Simulation summary

crystal & space group & case & functional & remark & result & experiment \\
\hline
clinopyroxene MgGeO₃ & - & - & r²SCAN & - & shear elastic modulus 74 GPa; modulus of elasticity 186 GPa & - \\
ThCr₂Ge₂C & P4/mmm & - & r2SCAN+rVV10 & - & shear elastic modulus 96 GPa; modulus of elasticity 235 GPa & - \\
Ca3Al2TiSi3O13F2 & Cc & - & HSE & - & theoretical minimum direct band gap 5.19 eV & - \\
NpTi2O6 & C2/m & - & HSE & - & theoretical minimum direct band gap 3.44 eV; theoretical E_g^SOC 3.36 eV & - \\
Sc₂GaGe(111) slab & Amm2 & - & r²SCAN & - & γ_surf 1.21 J/m² & - \\
Ag4BiZn7In4Te16 & I-4 & - & HSEsol & - & total magnetic moment per atom 0.00 μB per atom & - \\
Ag3Au7 & C2/m & (11-2) surface & r²SCAN & - & γ_surf 0.90 J/m² & - \\
Zr2IrAl3 & P63/mmc & - & r²SCAN & - & maximum on-site magnetic moment 0.38 μ_B; volume magnetization μ_0M 0.16 T; abs(P(E_F)) 31 %; energy of the lowest non-ferromagnetic order relative to the ferromagnetic state 23 meV per magnetic atom & - \\
SrPd2Al9 & I41/amd & - & r²SCAN & - & total magnetic moment per atom 0.00 μB per atom & - \\
Zr₂ReIn & Fm3̄m & - & r²SCAN & - & shear elastic modulus 51 GPa; modulus of elasticity 137 GPa & - \\
Hf2MnSi2 & P4/mbm & (310) surface & r²SCAN & - & WF 4.03 eV & - \\
ordered Hf₀.₇₅Zr₀.₂₅O₂ & P1̄ & silver interstitial defect (Agᵢ) & r2SCAN, against HSE06's band edges & - & position of the defect's donor level below E_CBM 0.96 eV; acceptor level above the VBM 4.56 eV; ionisation energy of the defect's deepest level with respect to the closer band edge 1.62 eV & - \\
Ba₄O₃ & R3̄m & - & rev-vdW-DF2 & - & total magnetic moment per atom 0.00 μB per atom & - \\
orthorhombic CsCaI3 & Pnma & - & HSE & - & theoretical minimum direct band gap 4.60 eV & - \\
TeO₃ & R3̄c & - & r²SCAN & - & self-trapping energy E_ST of a hole 0.474 eV; separation between the STH level and the top of the valence band 1.44 eV & - \\
Be₂PN₃ & Cmc2₁ & - & the study of doping limits (r2SCAN, against HSE06's band edges) & - & E_C − E_F at the n-type doping limit 1.63 eV; p-type pinning level E_pin − E_VBM 0.98 eV; max(n-type doping limit below CBM, p-type doping limit above VBM) 1.63 eV & - \\
Tl₂HfTe₃(100) slab & P2₁/m & - & r²SCAN & - & γ_surf 0.13 J/m² & - \\
RbCO₂N₅ & Cc & - & derived from HSE06, and from the study of self-trapping (r2SCAN, with the carrier's self-interaction removed), with any spin-orbit correction & - & theoretical conduction band minimum relative to the small hole polaron level, with any spin-orbit correction to E_g 2.27 eV & - \\
Sr5Mo2N7 & P-1 & - & r2SCAN+rVV10 & - & formation energy -1.16 eV per atom & - \\
NaCl-type ScO(100) slab & - & - & RPBE & - & N adsorption energy (RPBE) -2.64 eV & - \\
Sr3CuGa2 & C2/c & (010) surface & r²SCAN & - & γ_surf 0.41 J/m² & - \\
hR24-WB3 & R-3m & dilute La solute & r²SCAN & - & enthalpy of solution of La substituting for B 5.34 eV; heat of solution of lanthanum on the boron sublattice at the solubility limit 8.85 eV; volume change per La atom substituting for B 16.7 Å³; binding energy E_bind of the La–vacancy pair (La on the B sublattice) 2.04 eV & - \\
double perovskite Ba₂YSbO₆ & - & - & an estimate of Ce³⁺'s light (PBEsol ΔSCF and a learned potential's force constants) & - & Ce(III) luminescence Stokes shift (est.) 0.14 eV; estimated PL linewidth of each Ce(III) doublet component at T = 300 K 173 meV & - \\
LaHfPt & P4/nmm & neutral La vacancy & r²SCAN & - & change in net spin moment caused by a single vacancy 0.00 μ_B & - \\
SbTe2F6 & P-1 & - & HSE06+D3 & - & cell volume per atom 18.7 Å³/atom & volume 19.62 Å³/atom (diffraction) \\
Nb₄₈C₁₆As & P1 & spin-restricted & r²SCAN & - & crystal density 7.84 g/cm³; atomization energy per atom 7.00 eV per atom; total density of states (TDOS) at E_F 0.492 per eV per atom & - \\
BaCu₆As₂ & P4/mmm & - & r²SCAN & - & cell volume per atom 16.9 Å³/atom & - \\
RbDy2Ag3Te5 & Cmcm & - & HSE & 4f levels left out & theoretical minimum direct band gap 1.77 eV; theoretical E_g^SOC 1.47 eV & - \\
YAuBi & F4̄3m & - & r²SCAN & - & crystal density 9.99 g/cm³; E_hull (compound itself excluded from the hull) 142 meV/atom; atomization energy per atom 3.97 eV per atom; total density of states (TDOS) at E_F 0.65 per eV per atom & - \\
Ti₃Mn₂Rh(201) slab & P4/mmm & - & r²SCAN & - & WF 3.72 eV & - \\
Ni₂HfSb(101̄2) slab & P6₃/mmc & - & PET-MAD, on structures that it relaxed and DFT didn't & on (10−12), next to Hf and Ni & activation energy for H₂* dissociation (ML potential energies and geometries) 0.10 eV; MLIP transition-state energy for H₂ dissociation on MLIP-relaxed structures -0.29 eV; E_ads(dissociated H₂, adjacent fragments, MLIP//MLIP) -0.92 eV & - \\
Ho₃AlC₃ & P3m1 & - & r2SCAN+D4 & - & exfoliation energy 58.6 meV/Å²; exfoliation energy excluding the vdW contribution 45.98 meV/Å² & - \\